ZnS (P6_3mc, no. 186), under 10 GPa pressure
functional: r²SCAN+D3(BJ)
theoretical E_g: 3.2 eV
experiment: ZnS (zincblende, F-43m) at ambient pressure: band gap = 3.85 eV (19 K, measured value quoted from literature)

NbMo (Imma, no. 74)
functional: LDA
incompressibility: 241 GPa

La2NCl (R-3m, no. 166), cell parameters taken from La2CCl
functional: HSE03+SOC
theoretical E_g: 0.0 eV

Zn2Sn2SbP3 (C2)
functional: PBEsol
volume per atom: 24 Å³ per atom

MgSiO3 post-perovskite (Cmcm)
functional: r2SCAN
lattice constant a: 2.684 Å
unit-cell edge length b: 9.080 Å
lattice parameter c: 6.650 Å
density: 4.114 g/cm^3
average nearest-neighbor distance: 1.843 Å
mean Si–neighbor distance (6 nearest neighbors): 1.800 Å
experiment: MgSiO3 (enstatite, orthorhombic, Pbca): density = 3.2 g/cm³

YGaCO (R-3m, no. 166), -3% uniaxial strain parallel to [1-100]
functional: r2SCAN
lowest zone-centre optic mode frequency (negative when imaginary): 90.78 cm^-1
orientationally averaged electronic relative permittivity ε_r,∞: 7.472
static refractive index n(0) averaged over directions: 2.733

K2CoF2Br2 (C2/m, no. 12), (001) biaxial strain, ε = +2%
functional: PBEsol+SOC
total magnetic moment per atom: 0.4 Bohr magnetons per atom

Hf2VMo2 (R-3m, no. 166), +3.6% [11-20] uniaxial strain, lateral dimensions fixed
functional: r²SCAN+rVV10
density of states within about 0.2 eV of the Fermi energy: 1.016 states/eV per atom

ZnIn3PTe3Se (P1, no. 1)
functional: HSE06
mean Se–neighbor distance (3 nearest neighbors): 2.584 Å

Ag4Al (Immm, no. 71), under 15 GPa pressure
functional: PBEsol
theoretical E_g: 0.0 eV

Zr3Si3N8 (R-3m)
functional: HSE06
E_f: -1.0 eV atom⁻¹

Ba2SrPbTe4 (P2/m, no. 10)
functional: r2SCAN
volume per atom: 40 Å³ per atom

K2PtP2 (Cmcm, no. 63)
functional: r²SCAN+SOC
volume per atom: 26 Å³ per atom

Mo2IrSi3 (P4/mmm, no. 123)
functional: MACE-MPA-0 (machine-learned potential)
volume per atom: 14 Å³ per atom

Li2CdSiSe4 (I-4, no. 82), -0.8% uniaxial strain parallel to [100]
functional: AM05
theoretical E_g: 2.4 eV

Mg4HgSe2Te3 (Imm2, no. 44)
functional: TASK
directional harmonic mean hole mass ⟨1/m_h*⟩⁻¹: 0.618 m_0